Al4Se3S3 [P1]
functional: PBE0
shear modulus (Hill average): 22.36 GPa
Young's modulus (Hill average): 54.46 GPa
highest zone-centre vibration of the computed cell: 450.3 cm⁻¹
energy of mixing from Al2Se3 and Al2S3 in the Cc structure: 5.467 meV/atom
Poisson's ratio (Hill average): 0.218
longitudinal speed of sound in a polycrystal: 4.486 km/s

BaIn2Se4 [I422]
functional: BEEF-vdW
energy of formation: -1.04 eV per atom

Sn2SSe3 [C2/m]
functional: r2SCAN+D3(BJ)
lowest optical phonon at the zone centre (negative if imaginary): 41.11 cm⁻¹

Bi2Te3 [R-3c]
functional: r²SCAN
volume: 38.5 Å³ per atom
expt.: Bi2Te3 (R-3m): volume 33.87 Å³/atom (diffraction)

V8MoWAl2 [I4/mmm]
functional: GGA-PBEsol
bulk modulus: 191 GPa

BeCd3S2Te2 [Cm]
functional: GGA-PBEsol
bulk modulus: 53 GPa

Y2InGe [Amm2]
functional: SevenNet-0 (machine-learned potential)
volume: 25.8 Å³ per atom

Cs2KAlH6 [Fm-3m]
functional: PET-OMAD-S (machine-learned potential)
shear modulus (Hill average): 17.44 GPa
Young's modulus (Hill average): 41.23 GPa
elastic constant C11: 46.94 GPa
elastic constant C12: 8.96 GPa
elastic constant C44: 16.47 GPa
Poisson's ratio (Hill average): 0.182

NaCl-type cadmium sulphide, -0.5% strain applied along the [110] axis
functional: sX-LDA
calculated band gap: 0.94 eV
expt.: unstrained CdS (phase not stated): band gap 2.4 eV (direct, bulk)

Zn5S3Se2 [R3m]
functional: Stillinger-Weber (force field)
volume: 21.0 Å³ per atom

copper selenophosphate (Cu3PSe4) [P-43m], +0.5% equibiaxial strain in (001)
functional: HSE
remark: doubtful
calculated band gap: 0.32 eV
expt.: Cu3PSe4 (Pmn21): optical gap 1.4 eV (at room temperature, by diffuse reflectance, on a powder)

Ca2GaGe [Amm2]
functional: SCAN
density of states within about 0.2 eV of the Fermi level: 0.269 states/eV per atom
mean Fermi velocity: 4.732 10⁵ m/s

RbNaIn2Si2 [P4mm], cell parameters taken from KNaIn2Si2
functional: optB86b-vdW
calculated band gap: 0.00 eV

Sc2TiO [P6_3/mmc]
functional: GGA-PBEsol
lowest optical phonon at the zone centre (negative if imaginary): 70.55 cm⁻¹

La2Rh4NiPdB2 [I4/mmm], +3% strain applied along the [001] axis
functional: r2SCAN+rVV10+SOC
density of states within about 0.2 eV of the Fermi level: 0.196 states/eV per atom
energy relative to the unstrained cell: 8.901 meV/atom
uniaxial stress, positive in tension: 6.176 GPa

Cd2Zn2S3Se [R3m]
functional: r²SCAN
lattice constant a: 4.021 Å
lattice constant c: 39.78 Å
density: 4.746 g/cm³
mean distance to the nearest neighbour: 2.434 Å

InNiSn [F-43m]
functional: r²SCAN
remark: without LO-TO splitting
top optical phonon: 179 cm⁻¹

ZnZrPbO5 [P-1]
functional: SevenNet-0 (machine-learned potential)
volume: 13.4 Å³ per atom

ZrGeC2 [P3m1]
functional: PET-OMAD-S (machine-learned potential)
remark: without LO-TO splitting
top optical phonon: 670 cm⁻¹

Ruddlesden-Popper Ba2SnO4 [I4/mmm]
functional: mBEEF
calculated band gap: 3.36 eV

La3Cd2 [I4/mmm]
functional: AM05
density of states within about 0.2 eV of the Fermi level: 1.201 states/eV per atom

RhPdNi2Ge2 [P4mm]
functional: r2SCAN+rVV10
volume: 13.0 Å³ per atom

Mg4S2SeTe [Cm]
functional: GGA-PBEsol
lowest optical phonon at the zone centre (negative if imaginary): 46.70 cm⁻¹

α-CdSO4 [Pmn21]
functional: r²SCAN
longest distance from S to its first shell of neighbours: 1.484 Å

Ag5Al [P4/mmm], at 3 GPa
functional: HSE
volume: 16.8 Å³ per atom

Sn3Si [Pmma]
functional: SevenNet-l3i5 (machine-learned potential)
energy of formation: 0.12 eV per atom

Ti8Ni2AgPd [I4/mmm]
functional: r²SCAN
energy of formation: -0.27 eV per atom

CaLaNO [R3m]
functional: HSE
calculated band gap: 2.90 eV

Sr2Sb2O2S3 [C2/m]
functional: BEEF-vdW
energy of formation: -1.64 eV per atom

strontium stannate (SrSnO3) [Cmcm], +1.6% strain along [100], no Poisson relaxation
functional: LDA
calculated band gap: 2.19 eV
expt.: unstrained SrSnO3 (Pnma): band gap 4.0 eV (approximate value)

Cd4S2SeTe [I-42m]
functional: Stillinger-Weber (force field)
volume: 27.7 Å³ per atom

NaP3 [I4/mcm]
functional: r2SCAN+D3(BJ)-ATM
volume: 24.8 Å³ per atom